Within HSE06, Ca2LaAgS4 (space group P2/m) is found to have a calculated E_gap of 2.0 eV.
GaAl4As2Sb3 (space group I-4m2) (-0.5% biaxial strain in the (001) plane) was studied in DD-PBE0, where its calculated E_gap equals 1.3 eV.
Within r²SCAN, Ag8In3Bi (space group R3m) is found to have a calculated E_gap of 0.0 eV.
Within rVV10, C4H6O4 (space group P21/c) is found to have a calculated E_gap of 3.3 eV.
Within BEEF-vdW, NbS (space group P-6m2) ((10-10) in-plane biaxial strain of +1%) is found to have a calculated E_gap of 0.0 eV.
Within PBEsol+D3, SnBiSe3 (space group R-3) (remark: doubtful: the gap is so narrow that the bands may be crossed or inverted) is found to have a calculated E_gap of 0.0 eV.
BaTi2O5 (space group C2/m) (12 GPa) was studied in r2SCANh, where its calculated E_gap equals 3.1 eV. Experimentally, BaTi2O5 (C2) at ambient pressure has a band gap of 3.4 eV (single crystal, optical absorption edge).
Within AM05, CaSO (space group Imm2) is found to have a calculated E_gap of 1.2 eV.